Calculated properties

| compound | space group | method | result | measured |
|---|---|---|---|---|
| Rb3Sb2Br9 | P-3m1 | vdW-DF-cx | a-axis length 7.778 Å; lattice constant c 9.626 Å | a = 7.939, c = 9.718 Å (diffraction) |
| Sr2CuO2Br2 | I4/mmm | r2SCAN+D3, with HSE06's ε∞ | static dielectric constant κ 9 | - |
| indium antimonide-I | - | r2SCANh | Debye temperature T_D 209 K | Debye temperature = 206 K (zinc blende, average value) |
| antifluorite magnesium stannide | Fm-3m | r2SCAN, corrected for spin-orbit coupling | formation energy per atom -0.3 eV atom⁻¹ | formation enthalpy = -76.57 kJ/mol, or -0.2645 eV/atom (antifluorite, 300 K) |
| NaBO2 | R-3c | BEEF-vdW | formation energy per atom -2.3 eV atom⁻¹ | formation enthalpy = -1958.1 kJ/mol for Na2B2O4 (298 K) |
| CdI2-type titanium dichloride | - | HSEsol | formation energy per atom -1.8 eV atom⁻¹ | formation enthalpy = -513.8 kJ/mol (298 K) |
| Tl3PS4 | Pnma | DFT (r2SCAN) | cohesive energy E_coh 3.19 eV atom⁻¹ | - |
| SnBa2CsS4Cl | P21/c | rVV10 | formation energy per atom -1.7 eV atom⁻¹ | - |
| stannite-type copper cobalt tin sulfide | - | BEEF-vdW | spin moment at the Co site 2.09 μ_B | - |
| A15 niobium-tin | Pm-3n | rVV10 | formation energy per atom -0.1 eV atom⁻¹ | NbSn0.3333 (alloy, Pm-3n): formation enthalpy = -21.59 kJ/mol (298 K, Knudsen effusion mass spectrometry at high temperature) |
| cubic BaF2 | Fm-3m | PBE0 | a-axis length 6.205 Å | a = 6.19 Å |
| cubic boron arsenide | F-43m | PBE0 | volume per atom 14 Å³ per atom | volume = 13.63 Å³/atom (diffraction) |
| aluminum oxyhydroxide | Pmn21 | DFT (r2SCAN) | elastic constant C33 359 GPa; elastic constant C44 170 GPa; elastic constant C66 131 GPa | - |
| Eu3In2P4 | Pnnm | HSE06+D3 | volume per atom 24 Å³ per atom | volume = 25.59 Å³/atom (90 K, diffraction) |
| full-Heusler AlVMn2 | - | DFT (r2SCAN) | net magnetization 1.1 Bohr magnetons per atom | saturation moment per atom = 0.455 μB (L2_1) |
| manganese(II,III) oxide | I41/amd | RPBE | volume per atom 12 Å³ per atom | volume = 11.21 Å³/atom (diffraction) |